intermetallic Sr4IrAu in P4/mmm, tetragonal was studied in r2SCAN, where its a equals 5.219 Å, its lattice constant c equals 7.456 Å, its D_calc equals 6.048 g/cm3 and its average distance from each atom to its closest neighbor equals 3.167 Å.
Al6 As5 Sb1 in P-4m2, tetragonal (2 GPa) was studied in r2SCAN, where its a equals 4.041 Å, its lattice constant c equals 17.11 Å, its D_calc equals 3.912 g/cm3, its average distance from each atom to its closest neighbor equals 2.462 Å, its minimum first-shell distance around As equals 2.449 Å and its longest As bond length in the first coordination shell equals 2.452 Å.
intermetallic VRu2Zn in P4/mmm, tetragonal (uniaxial strain ∥ [110]: -1.5%) was studied in r2SCAN, where its a equals 2.968 Å, its lattice constant c equals 6.010 Å, its D_calc equals 9.989 g/cm3, its average distance from each atom to its closest neighbor equals 2.552 Å, its minimum first-shell distance around Zn equals 2.599 Å and its longest Zn bond length in the first coordination shell equals 2.627 Å.
Within r2SCAN, rhodium boride (Rh2B) in Pnnm, orthorhombic (remark: doubtful: a label or description may not fit the structure that was computed) is found to have an a of 4.548 Å and a unit cell dimension b of 4.958 Å.
Sn3PtS6Se2 in P3m1 was studied in r²SCAN+rVV10, where its a equals 3.670 Å, its lattice constant c equals 23.58 Å, its D_calc equals 5.442 g/cm3 and its average distance from each atom to its closest neighbor equals 2.551 Å.
Within r2SCAN, iridium tin selenide (IrSnSe) in P21/c, monoclinic is found to have an a of 6.438 Å, a unit cell dimension b of 6.377 Å, a lattice constant c of 6.472 Å, a D_calc of 10.59 g/cm3, an average distance from each atom to its closest neighbor of 2.524 Å and a lattice angle β of the conventional cell of 113.1 °.
Within r2SCAN, Au4Si in Im-3m is found to have an a of 5.784 Å, a D_calc of 14.00 g/cm3 and an average distance from each atom to its closest neighbor of 2.505 Å.
Within PBEsol, Ta2NbSi2 in P4/mbm is found to have an a of 6.679 Å, a lattice constant c of 3.479 Å, a D_calc of 10.93 g/cm3 and an average distance from each atom to its closest neighbor of 2.528 Å.
Experimentally, KAuSe2 (P4/mbm) has a = 7.699, c = 3.665 Å (diffraction). Within r2SCAN, potassium gold selenide (KAuSe2) in P4/mbm, tetragonal is found to have an a of 7.777 Å, a lattice constant c of 3.694 Å, a D_calc of 5.857 g/cm3, an average distance from each atom to its closest neighbor of 2.740 Å, a minimum first-shell distance around K of 3.483 Å and a longest K bond length in the first coordination shell of 3.889 Å.
Within r²SCAN+D3(BJ), TiMo3S2Se6 in P3m1 is found to have an a of 3.305 Å, a lattice constant c of 25.52 Å, a D_calc of 6.010 g/cm3, an average distance from each atom to its closest neighbor of 2.491 Å, a minimum first-shell distance around Ti of 2.515 Å and a longest Ti bond length in the first coordination shell of 2.521 Å.
Within r2SCAN, intermetallic MnCu in P4/mmm, tetragonal is found to have an a of 2.630 Å, a lattice constant c of 3.740 Å, a D_calc of 7.604 g/cm3 and an average distance from each atom to its closest neighbor of 2.630 Å.
Within r2SCAN, HfNbO4 in I-4m2 (at 4 GPa) is found to have an a of 3.973 Å, a lattice constant c of 10.12 Å, a D_calc of 6.976 g/cm3, an average distance from each atom to its closest neighbor of 2.034 Å, a minimum first-shell distance around Hf of 2.040 Å and a longest Hf bond length in the first coordination shell of 2.120 Å.